Simulation summary

| formula | symmetry | case | experiment | method | remark | result |
|---|---|---|---|---|---|---|
| Na2SO3 | P-3 | - | formation enthalpy -261.2 kcal/mol (291 K) | HSE06 | - | heat of formation -1.71 eV atom⁻¹ |
| La1 Rh1 | Cmcm | - | - | rVV10 | - | volume per atom 24.6 Å³/atom |
| Br1 In1 Sb2 Se4 | C2/m | on the r2SCAN+rVV10 structure | band gap 1.35 eV (UV-vis diffuse reflectance) | r2SCANh | - | computed band gap 1.70 eV |
| perovskite KCoF<sub>3</sub> | Pm-3m | - | - | HSE06+D3 | in its own antiferromagnetic order | magnetic moment 0.00 μB per atom |
| spinel LiTi<sub>2</sub>O<sub>4</sub> | Fd-3m | - | - | MS2 | - | magnetic moment 0.09 μB per atom |
| S4 Tl3 V1 | I-43m | - | a = 7.497 Å (cubic) | PBE | - | a 7.679 Å |
| Cs2 Mg1 Se8 Sn3 | P2<sub>1</sub>2<sub>1</sub>2<sub>1</sub> | - | - | MS2 | - | heat of formation -0.81 eV atom⁻¹ |
| LuAu2 | I4/mmm | - | a = 3.623, c = 8.875 Å (MoSi2 type) | revPBE | - | a 3.713 Å; cell parameter along the c axis 9.043 Å |
| NiSO4·H2O | C2/c | - | volume 9.52 Å³/atom (273 K, diffraction) | r2SCAN+U, at 300 K with vibrations | - | volume per atom 9.7 Å³/atom |
| Mn3 S12 Sb4 Sm2 | C2/m | - | - | HSE06+D3 | D3 may have made this false; 4f moments left out | m<sub>spin</sub>(Mn) 4.31 μ_B |
| Cu3CdTi4O12 | Im-3 | - | a = 7.384 Å (ceramic) | r2SCAN+rVV10 | - | a 7.367 Å |
| thenardite-type Cd<sub>2</sub>SiO<sub>4</sub> | - | - | - | PBE+D3 | - | C33 263 GPa; C44 21.7 GPa; C66 38.6 GPa |
| Mg2 Si1 | Fm-3m | - | Debye temperature 578 K (from elastic constants, from measured elastic constants) | AM05 | - | speed of sound for longitudinal waves 7.64 km/s; transverse sound velocity v<sub>t</sub> 4.82 km/s; Debye temperature (Θ<sub>D</sub>) 571 K |
| Cr5 Ge3 | I4/mcm | - | - | PET-OMat (a learned potential that was trained on PBE), at its own relaxed structure and not DFT's | - | heat of formation 0.01 eV atom⁻¹ |
| Mn1 Pd2 Sn1 | Fm-3m | - | - | PET-OMat (a learned potential that was trained on PBE), at its own relaxed structure and not DFT's | - | heat of formation -0.41 eV atom⁻¹ |
| X2 phase Y<sub>2</sub>SiO<sub>5</sub> | - | - | refractive index 1.8 (monoclinic C, single crystal) | r2SCAN+D3 | of the electrons alone, at long wavelengths | optical refractive index 1.82; refractive index anisotropy (Δn) 0.0286 |
| cubic Sc<sub>2</sub>O<sub>3</sub> | - | - | refractive index 1.9943 (cubic, at 589 nm) | r2SCAN+D3 | of the electrons alone, at long wavelengths | optical refractive index 2.06; refractive index anisotropy (Δn) 0.000 |
| gamma-CuCl | - | - | C44 15.7 GPa (cubic ZnS structure) | PBE0 | - | C33 54.9 GPa; C44 16.8 GPa; C66 16.8 GPa |
| bcc V | - | - | bulk modulus 162 GPa | BEEF-vdW | - | K<sub>0</sub> 183 GPa |
| Ba1 F4 Mg1 | Cmc2<sub>1</sub> | - | optical gap 9.5 eV (absorption onset from transmission and excitation spectra) | revTPSS | - | computed band gap 7.28 eV |
| rocksalt HfN | Fm-3m | - | C44 150 GPa (rock salt) | HSEsol | - | C33 662 GPa; C44 135 GPa; C66 135 GPa |
| Al1 Fe1 | Pm-3m | - | volume 12.32 Å³/atom (diffraction) | PBE | - | volume per atom 11.9 Å³/atom |
| hexagonal InGaO<sub>3</sub> | P6<sub>3</sub>/mmc | - | InGaO3 (β-Ga2O3 type, C2/m): band gap 3.3 eV (approximate) | HSE06 | - | computed lowest direct bandgap 3.53 eV |
| delafossite CuInO<sub>2</sub> | R-3m | - | highest zone-centre phonon 678 cm⁻¹ (3-layer polytype, powder, Raman) | HSEsol | without LO-TO splitting | highest phonon wavenumber at q = 0 (without LO–TO splitting) 697 cm-1 |
| calcite CaCO<sub>3</sub> | R-3c | - | C33 84 GPa (calcite), C44 35 GPa (calcite, single crystal), C66 43.7 GPa (calcite, single crystal) | optB86b-vdW | - | C33 86.8 GPa; C44 35.1 GPa; C66 46.9 GPa |
| ε-TeI<sub>4</sub> | - | on the r2SCAN+rVV10 structure | - | PBE0 | - | computed band gap 2.90 eV |
| fcc Ni | - | - | a = 3.52 Å (fcc, 298 K) | LDA | - | a 3.424 Å |
| antifluorite Mg<sub>2</sub>Sn | Fm-3m | - | band gap 0.35 eV (an indirect gap, extrapolated to 0 K) | PBE0 | - | computed band gap 0.77 eV |
| monoclinic La<sub>2</sub>Ti<sub>2</sub>O<sub>7</sub> | - | - | optical gap 4.0 eV | HSE06+D3 | - | computed band gap 4.51 eV |
| A15 V<sub>3</sub>Sn | - | - | volume 15.23 Å³/atom (diffraction) | OFR2 | - | volume per atom 14.9 Å³/atom |
| SrCu2O2 | I41/amd | - | - | revPBE | - | heat of formation -1.28 eV atom⁻¹ |
| cubic Laves phase LuAl<sub>2</sub> | Fd-3m | - | - | RPBE | - | heat of formation -0.47 eV atom⁻¹ |